DFT results

Ge$_{2}$SbGaTe$_{5}$ (P3m1, #156), -1.6% biaxial strain in the (0001) plane by rev-vdW-DF2 → mean atomic volume 28.0 Å³/atom
CaGa2As2 (R-3m), +2% uniaxial strain along [11-20] by PET-OMAD-S (machine-learned potential) → mean atomic volume 22.8 Å³/atom
MoNbTa$_{2}$C$_{4}$ (Cm, #8), +1.6% biaxial strain in the (001) plane by GGA-PBE → mean atomic volume 11.3 Å³/atom
K2NiF4-type PbBa$_{2}$O$_{4}$ by CHGNet 0.3.0 (machine-learned potential) → mean atomic volume 18.5 Å³/atom [measured: volume 17.44 Å³/atom (diffraction)]